Crystal, Symmetry, System, Functional, Volume [Å³ per atom], expt.
ScB₂N₃, "Cm, monoclinic", -, DFT-PBE, 8.8, -
Ga₂InN₃, "P3m1, trigonal", -, DFT (LDA), 12.6, -
Ti3C2Ge, P63/mmc, +2.4% biaxial strain in the (0001) plane, PET-OMAD-S (machine-learned potential), 12.4, -
InAlAsP, Pmm2, -3% biaxial strain in the (001) plane, PET-MAD-S 1.6 (machine-learned potential), 23.5, -
rutile FeF2, P42/mnm, -0.5% uniaxial strain along [001], SevenNet-0 (machine-learned potential), 12.8, unstrained FeF2 (P42/mnm): volume 12.17 Å³/atom (diffraction)
SnGe₂Se₃, "C2/m, monoclinic", "biaxial ε∥ = +2.25%, (010) plane", DFT (LDA), 23.3, -
In₂B₂P₃As, "Pmm2, orthorhombic", "biaxial ε∥ = -1.5%, (100) plane", PET-OMat-S (machine-learned potential), 18.5, -
PbMgSSe, "P3m1, trigonal", -, DFT-PBE, 31.1, -
CdSnO3, Cm, -1% biaxial strain in the (100) plane, MACE-MPA-0 (machine-learned potential), 13.0, -
SnGe7Pb4, Cm, -, PET-MAD-S 1.6 (machine-learned potential), 30.0, -
beta-Cu₂HgI₄, -, -, DFT-PBE, 34.9, volume 32.45 Å³/atom (diffraction)
MoP, P-6m2, -, DFT-PBE, 14.5, volume 14.35 Å³/atom (diffraction)
CdGeNBi, P3m1, -, DFT-PBEsol, 23.5, -
Ga₅AlP₃As₃, "Pm, monoclinic", "biaxial ε∥ = +1.2%, (010) plane", GFN1-xTB (tight binding), 23.3, -
PbSi₂, "P3m1, trigonal", -, DFT-PBEsol, 25.8, -
LiMgBO₃, "C2/c, monoclinic", -, DFT (LDA), 8.7, -